DFT results

We ran HSE on CuInSe<sub>2</sub> (R-3m) and found that its calculated bandgap energy is 0.0 eV. Experiment gives CuInSe2 (chalcopyrite, I-42d) a band gap of 1.02 eV (300 K).

We ran MACE-MPA-0 (machine-learned potential) on VNb3C2N2 (P3m1) and found that its polycrystalline shear modulus in the Voigt-Reuss-Hill approximation is 101.7 GPa, its modulus of elasticity (Hill average) is 275.0 GPa, its second-order elastic constant C<sub>11</sub> is 470.3 GPa, its second-order elastic constant C<sub>12</sub> is 226.9 GPa, its second-order elastic constant C<sub>13</sub> is 206.9 GPa and its second-order elastic constant C<sub>33</sub> is 577.0 GPa.

We ran HSE on CdGeP<sub>2</sub> chalcopyrite (+1.6% isotropic strain within the (110) plane) and found that its unit-cell parameter a is 5.779 angstrom, its unit-cell edge length c is 11.01 angstrom, its density is 4.463 g/cm3, its mean nearest-neighbour (NN) spacing is 2.402 angstrom, its shortest Ge–neighbor distance in the first coordination shell is 2.344 angstrom and its longest Ge bond length in the first coordination shell is 2.357 angstrom. In the lab, unstrained CdGeP2 (I-42d) shows a = 5.741, c = 10.775 Å. In the lab, unstrained CdGeP2 (chalcopyrite, I-42d) shows a density of 4.48 g/cm³.

We ran r2SCAN+D3(BJ) on chlorothiazide form I (C<sub>7</sub>H<sub>6</sub>ClN<sub>3</sub>O<sub>4</sub>S<sub>2</sub>) (+0.5% isotropic strain within the (001) plane) and found that its ΔE vs. the undeformed cell is -0.054 meV per atom and its direction-averaged in-plane stress σ<sub>ip</sub> (positive for tension) is 0.160 GPa.

We ran BEEF-vdW on Nb<sub>2</sub>WMoCo<sub>8</sub> (P3m1) (remark: doubtful: a missing or small moment may come from starting with too little spin, or none) and found that its E<sub>f</sub> is 0.0 eV per atom.

When Ge3Bi2Te6 (R3m) (+1.5% uniaxial strain along [11-20]) is calculated with r2SCAN+rVV10, the calculated bandgap energy is 0.0 eV. In the lab, unstrained Ge3Bi2Te6 (R-3m) shows a band gap of 0.24 eV (0 K, intrinsic conductivity against temperature).

We ran GGA-PBEsol on Ga<sub>2</sub>S<sub>3</sub> (Cm) (uniaxial strain ε = +1.6% along [001]) and found that its effective mass of electrons is 0.30 m_e.

We ran PET-OMat-S (machine-learned potential) on TiPtRu<sub>2</sub> (P2<sub>1</sub>/m) and found that its E<sub>f</sub> is -0.5 eV per atom.

When Sc<sub>4</sub>Pd<sub>3</sub>In (R-3m) is calculated with AM05 (remark: doubtful: it includes the strain energy of another functional's geometry), the E<sub>f</sub> is -0.7 eV per atom.

We ran DFT-LDA on MgTiIrGa (F-43m) and found that its calculated smallest valence-to-conduction band gap at the same k-point is 1.122 eV.

When Mg<sub>2</sub>GeO<sub>4</sub> (I-42d) (-1.5% isotropic strain within the (001) plane) is calculated with DD-r2SCANH, the calculated smallest valence-to-conduction band gap at the same k-point is 7.044 eV. In the lab, Mg2GeO4 (spinel, Fd-3m) shows an optical gap of 5.1 eV (film, spectroscopic ellipsometry).

We ran r2SCAN+SOC on TiAu3 (Pm-3m) and found that its net magnetization is 0.5 μ_B/atom.

When MgSnN<sub>2</sub> (R-3m) is calculated with DFT-LDA, the calculated smallest valence-to-conduction band gap at the same k-point is 2.177 eV. Measurements on MgSnN2 (alloy, Fm-3m) find a band gap of 2.3 eV.

When Rh3Ni7 (C2/m) (-2% biaxial strain in the (100) plane) is calculated with GGA-PBEsol, the calculated bandgap energy is 0.0 eV.

When CdHfN<sub>2</sub> (P3m1) (cell parameters taken from ZnHfN<sub>2</sub>) is calculated with HSE, the mean nearest-neighbour (NN) spacing is 2.078 angstrom and the mean Cd-site bond distance (CN = 4) is 2.170 angstrom.

When In<sub>6</sub>Rh<sub>2</sub>Pt (P-3m1) (cell parameters taken from Mg<sub>6</sub>Rh<sub>2</sub>Pt) is calculated with SOGGA11, the calculated bandgap energy is 0.0 eV.